Computed values

When CsLiTeO4 (space group No. 216) is calculated with SevenNet-l3i5 (machine-learned potential), the volume per atom is 24 Å³ per atom.
We ran r2SCAN-L on bismuth indate (space group No. 8) and found that its volume per atom is 16 Å³ per atom. In experiments on BiInO3 (Pna21), the volume is 13.99 Å³/atom (diffraction).
We ran r2SCAN meta-GGA on chalcopyrite zinc silicon nitride (at 15 GPa) and found that its volume per atom is 10 Å³ per atom.
We ran SevenNet-l3i5 (machine-learned potential) on PtAg2Cu3 (space group No. 10) and found that its volume per atom is 15 Å³ per atom.
When Cs2AuBr (space group No. 123) is calculated with r2SCAN+D3(BJ), the volume per atom is 39 Å³ per atom.
We ran r2SCAN meta-GGA on TaCoGe (space group No. 216) and found that its volume per atom is 15 Å³ per atom.
We ran PET-MAD-S 1.6 (machine-learned potential) on Cu2ZnI4 (space group No. 121) (+2% uniaxial strain along [100]) and found that its volume per atom is 31 Å³ per atom.
When Zn2SiO4 (space group I-42m) is calculated with MACE-MPA-0 (machine-learned potential), the volume per atom is 13 Å³ per atom. In the lab, Zn2SiO4 (R-3) shows a volume of 12.46 Å³/atom (diffraction).
We ran DFT (PBEsol) on ordered Cd0.125Zn0.875O (space group No. 156) and found that its volume per atom is 12 Å³ per atom.
We ran DFT-LDA on LiCdPTe4 (space group No. 82) (-2.4% uniaxial strain along [110]) and found that its volume per atom is 30 Å³ per atom.
We ran r2SCAN meta-GGA on FeVF6 (space group Fm-3m) (remark: not the ground state) and found that its volume per atom is 14 Å³ per atom.
We ran r2SCAN+rVV10 on AgCuMgSiTe4 (space group No. 82) and found that its volume per atom is 29 Å³ per atom.
When NaGeSb (space group No. 186) is calculated with MACE-MPA-0 (machine-learned potential), the volume per atom is 28 Å³ per atom.
When ScVB4 (space group No. 71) is calculated with r2SCAN+SOC, the volume per atom is 9 Å³ per atom.
When ScWO4 (space group No. 65) is calculated with r2SCAN meta-GGA, the volume per atom is 12 Å³ per atom.
We ran r2SCAN meta-GGA on CuAl3 (space group P2/c) and found that its volume per atom is 15 Å³ per atom.